Computed values

[r²SCAN] MoKCs₂Br₄Cl₂ (I4/mmm): net spin moment = 0.30 μ_B/atom
[r²SCAN] Mn₆V₅Si (Cmmm) (remark: doubtful): net spin moment = 0.42 μ_B/atom
[GGA-PBEsol] Pt₂Pd₃Co₄Fe (Pmmm): net spin moment = 1.21 μ_B/atom
[TASK] VMg₂Br₆ (C2/m), 2D slab, number of layers: 2: net spin moment = 0.33 μ_B/atom
[GGA-PBEsol] inverse Heusler GaCoMn₂ (F4̄3m) (remark: doubtful): net spin moment = 0.51 μ_B/atom [measured: net moment = 0.512 μB/atom (at 2 K, by magnetometry, on a single crystal)]
[rMS-RPBEl] Mn₂GeBr₆ (C2/m): net spin moment = 1.11 μ_B/atom
[HISS] Co₃B (tricobalt boride) (I4̄2m): net spin moment = 1.26 μ_B/atom [measured: Co3B (Fe3C type, Pnma): saturation moment per atom = 0.833 μB]
[optB86b-vdW+SOC] FeNi₃ (0001) surface (P6₃/mmc), 4.0 Å thin film (remark: doubtful): net spin moment = 1.16 μ_B/atom
[GGA-PBEsol] Fe₃Al (triiron aluminide) (P6₃/mmc), (101̄1) surface, 9.0 Å thin film: net spin moment = 1.66 μ_B/atom
[r²SCAN] K₂IrBr₆ (potassium hexabromoiridate(IV)) (C2/m), (0 0 1) surface, 5.9 Å thin film: net spin moment = 0.11 μ_B/atom
[BEEF-vdW] FeNi (1 0 1) surface (I4₁/amd), 12.5 Å thin film: net spin moment = 1.72 μ_B/atom
[GGA-PBEsol] CoRhRu (1 1 0) surface (I4mm), 9.3 Å thin film (remark: doubtful): net spin moment = 0.26 μ_B/atom
[r²SCAN] Fe3B4 (Immm), (010) surface, 4.4 Å film: net spin moment = 0.77 μ_B/atom
[r²SCAN] Hf₂Se (dihafnium selenide), film with its surfaces parallel to the (0001) planes, thickness ~12 Å, Ti replacing the outermost Hf atoms: net spin moment = 0.38 μ_B/atom
[GGA-PBEsol] Co₆FeHf₂ (C2/m): net spin moment = 0.86 μ_B/atom
[HSEsol] Ir₇Co₃Fe₂ (Cmmm): net spin moment = 1.20 μ_B/atom
[LDA] RuU₂C₂ (I4/mmm): net spin moment = 0.00 μ_B/atom
[HISS] rock-salt thulium arsenide: net spin moment = 0.82 μ_B/atom
[r²SCAN] Bi₂Ti₆P, film with its surfaces parallel to the (101̄0) planes, slab thickness of about 12 Å, indexed in the ordered cell, Ti atoms nearest the surface replaced with Sc: net spin moment = 0.23 μ_B/atom
[HSE] MnNaRb₂O₄ (0 1 0) surface (P2₁/m), 11.9 Å thin film: net spin moment = 0.25 μ_B/atom
[r²SCAN+rVV10] RhNi₅MnTa (Pmmm): net spin moment = 0.68 μ_B/atom
[r²SCAN+rVV10] CoBaF₆ (112̄0) surface (R3̄m), 3.6 Å thin film: net spin moment = 0.62 μ_B/atom
[GGA-PBEsol] Pt₂FeTa (1 0 0) surface (I4/mmm), 5.7 Å thin film: net spin moment = 0.62 μ_B/atom
[HSE] Pd₄PtRh, film with its surfaces parallel to the (001) planes, slab thickness of about 13 Å, indexed in the ordered cell, Pd atoms nearest the surface replaced with Cu: net spin moment = 0.57 μ_B/atom
[GAM] FeSO₄ (ferrous sulfate) (Pmn2₁), (1 0 0) surface, 11.9 Å thin film (remark: not the ground state): net spin moment = 0.67 μ_B/atom
[LDA] VS₂ (vanadium disulfide) (Cmce), 2D slab, layer number N = 1: net spin moment = 0.01 μ_B/atom
[r²SCAN+D3(BJ)-ATM] NbVO₄ (1 1 0) surface (C2/m), 11.0 Å thin film: net spin moment = 0.33 μ_B/atom
[TM] Al₃Pd₂Co (P4/mmm): net spin moment = 0.08 μ_B/atom
[r²SCAN] CrTi₄N₅ (I4/mmm) (remark: not the ground state): net spin moment = 0.24 μ_B/atom
[HISS] AuMnO₃ (1 0 0) surface (P2₁/m), 4.4 Å thin film (remark: not the ground state): net spin moment = 0.80 μ_B/atom
[GGA-PBEsol] Ni₂Co₆Fe, film with its surfaces parallel to the (001) planes, slab thickness of about 10 Å, indexed in the ordered cell, Co atoms nearest the surface replaced with Pt: net spin moment = 1.25 μ_B/atom
[GGA-PBEsol] CoIrLaO₆ (112̄0) surface (P312), 7.6 Å thin film: net spin moment = 0.18 μ_B/atom